Simulation summary

SnSi₆C (#6), -1.5% (100) biaxial strain
functional: GFN1-xTB (tight binding)
cell volume per atom: 19.1 Å³ per atom

Zr₂Nb₂VN₅ (#156)
functional: PET-OMAD-S (machine-learned potential)
cell volume per atom: 10.7 Å³ per atom

Al₂CS (#115)
functional: r²SCAN
cell volume per atom: 15.2 Å³ per atom

K₃InBr₄ (#139), +3.6% (001) biaxial strain
functional: DFT-LDA
cell volume per atom: 34.7 Å³ per atom

Rh10SnPb (C2/m), -2% uniaxial strain along [100]
functional: PET-OMat-S (machine-learned potential)
cell volume per atom: 15.2 Å³ per atom

CuInAl₃GaO₈ (#160)
functional: HSE
cell volume per atom: 10.1 Å³ per atom

C40 titanium disilicide
functional: PET-OMat-S (machine-learned potential)
cell volume per atom: 14.2 Å³ per atom
lab value: TiSi2 (Fddd): volume = 14.14 Å³/atom (diffraction)

AlB₂N₃ (#115), external pressure of 3 GPa
functional: GGA-PBEsol
cell volume per atom: 7.2 Å³ per atom